DFT results

VNbMgO₂F₈ (Cm), +2.4% uniaxial strain along [100] by HSE06+D3(BJ) (remark: without LO-TO splitting) -> highest phonon wavenumber at q = 0 (without LO–TO splitting) 1177 1/cm
H₄ZnO₂Br₂ (C2/m) by SevenNet-0 (machine-learned potential) (remark: without LO-TO splitting) -> highest phonon wavenumber at q = 0 (without LO–TO splitting) 3428 1/cm
Sn₃Ge₈Si (P3m1), +4.5% shear strain between [11-20] and [0001] by PBEsol (remark: without LO-TO splitting) -> highest phonon wavenumber at q = 0 (without LO–TO splitting) 358 1/cm
Ag₂PtNiO₄ (P2/m), -1.5% uniaxial strain along [010] by PET-OMat-S (machine-learned potential) (remark: without LO-TO splitting) -> highest phonon wavenumber at q = 0 (without LO–TO splitting) 610 1/cm
CrLi₂OF₅ (Cm), on the lattice of Li2MoOF5 by PBEsol (remark: without LO-TO splitting) -> highest phonon wavenumber at q = 0 (without LO–TO splitting) 1008 1/cm
ZnSrAsI (R-3m), on the lattice of CaZnAsI by rVV10 (remark: without LO-TO splitting) -> highest phonon wavenumber at q = 0 (without LO–TO splitting) 203 1/cm
stannite-type copper cadmium tin sulphide by PET-MAD-S 1.6 (machine-learned potential) (remark: without LO-TO splitting) -> highest phonon wavenumber at q = 0 (without LO–TO splitting) 330 1/cm
ordered Cd₀.₈Hg₀.₂S₀.₈Te₀.₂ (Imm2), -1% biaxial strain in the (001) plane by HSE06 (remark: without LO-TO splitting) -> highest phonon wavenumber at q = 0 (without LO–TO splitting) 281 1/cm
YScO₂ (R-3m), on the lattice of LaYO2 by PBEsol (remark: without LO-TO splitting) -> highest phonon wavenumber at q = 0 (without LO–TO splitting) 471 1/cm
Ni₂Nb (Cmcm), +1.6% biaxial strain in the (001) plane by r2SCAN (remark: without LO-TO splitting) -> highest phonon wavenumber at q = 0 (without LO–TO splitting) 238 1/cm
Zn₃MgHg₂S₆ (Cm), +6.75% shear strain between [001] and [010] by PET-OMat-S (machine-learned potential) (remark: without LO-TO splitting) -> highest phonon wavenumber at q = 0 (without LO–TO splitting) 343 1/cm
AlGaBaSe₄ (P4/nbm), -0.75% biaxial strain in the (001) plane by rVV10 (remark: without LO-TO splitting) -> highest phonon wavenumber at q = 0 (without LO–TO splitting) 368 1/cm
SnPb₄STe₄ (R-3m), +2% biaxial strain in the (10-10) plane, other dimensions held by PBEsol (remark: without LO-TO splitting) -> highest phonon wavenumber at q = 0 (without LO–TO splitting) 174 1/cm
AgGaAl5 (P4/mmm) by MACE-MPA-0 (machine-learned potential) (remark: without LO-TO splitting) -> highest phonon wavenumber at q = 0 (without LO–TO splitting) 254 1/cm
LiNbO3-type zinc metagermanate by PBEsol (remark: without LO-TO splitting) -> highest phonon wavenumber at q = 0 (without LO–TO splitting) 714 1/cm
TiLaP₂ (R-3m) by PET-OMAD-S (machine-learned potential) (remark: without LO-TO splitting) -> highest phonon wavenumber at q = 0 (without LO–TO splitting) 319 1/cm
Ga₂BN₂P (Imm2) by PBEsol (remark: without LO-TO splitting) -> highest phonon wavenumber at q = 0 (without LO–TO splitting) 820 1/cm
Ni₃Eu (R-3m) by SevenNet-0 (machine-learned potential) (remark: without LO-TO splitting) -> highest phonon wavenumber at q = 0 (without LO–TO splitting) 249 1/cm
ordered HgS₀.₅Te₀.₅ (P3m1) by r2SCAN (remark: without LO-TO splitting) -> highest phonon wavenumber at q = 0 (without LO–TO splitting) 265 1/cm
BiGa₂Sr (P4/mmm), on the lattice of SrSn2Bi by r2SCAN (remark: without LO-TO splitting) -> highest phonon wavenumber at q = 0 (without LO–TO splitting) 123 1/cm
Pd₅Ca (P6/mmm) by PET-OMAD-S (machine-learned potential) (remark: without LO-TO splitting) -> highest phonon wavenumber at q = 0 (without LO–TO splitting) 283 1/cm
Pt3Al (Pm-3m) by WC (remark: without LO-TO splitting) -> highest phonon wavenumber at q = 0 (without LO–TO splitting) 218 1/cm
B₂Al₄P₅As (P3m1), +1.5% biaxial strain in the (0001) plane by HSE06 (remark: without LO-TO splitting) -> highest phonon wavenumber at q = 0 (without LO–TO splitting) 729 1/cm
ScNi2Si2 (I4/mmm) by PBEsol (remark: without LO-TO splitting) -> highest phonon wavenumber at q = 0 (without LO–TO splitting) 474 1/cm
zinc-blende aluminum monophosphide, -1% uniaxial strain along [110] by PBEsol (remark: without LO-TO splitting) -> highest phonon wavenumber at q = 0 (without LO–TO splitting) 439 1/cm [measured: unstrained AlP (zincblende, F-43m): zone-centre TO phonon = 54.5 meV]
BaWF6 (P312) by PBEsol (remark: without LO-TO splitting) -> highest phonon wavenumber at q = 0 (without LO–TO splitting) 612 1/cm
BiCd₂Ag₃O₆ (C2/m), -1% biaxial strain in the (010) plane by PBEsol (remark: without LO-TO splitting) -> highest phonon wavenumber at q = 0 (without LO–TO splitting) 573 1/cm
Sr₂SeH₂ (I4/mmm), +4.5% shear strain between [110] and [001] by r2SCAN (remark: without LO-TO splitting) -> highest phonon wavenumber at q = 0 (without LO–TO splitting) 960 1/cm
Cu₃SbS₄ (P-43m), +2.4% uniaxial strain along [111] by PBEsol (remark: without LO-TO splitting) -> highest phonon wavenumber at q = 0 (without LO–TO splitting) 308 1/cm [measured: Cu3SbS4 (I-42m): highest zone-centre phonon = 344 cm⁻¹ (film, Raman)]
Cu2Sn (Fm-3m) by PET-OMat-S (machine-learned potential) (remark: without LO-TO splitting) -> highest phonon wavenumber at q = 0 (without LO–TO splitting) 185 1/cm
YTi2Ru3 (P4/mmm) by HSE06 (remark: without LO-TO splitting) -> highest phonon wavenumber at q = 0 (without LO–TO splitting) 370 1/cm
Cd3Zn4Se7 (R3m), +1% biaxial strain in the (0001) plane by r2SCAN (remark: without LO-TO splitting) -> highest phonon wavenumber at q = 0 (without LO–TO splitting) 237 1/cm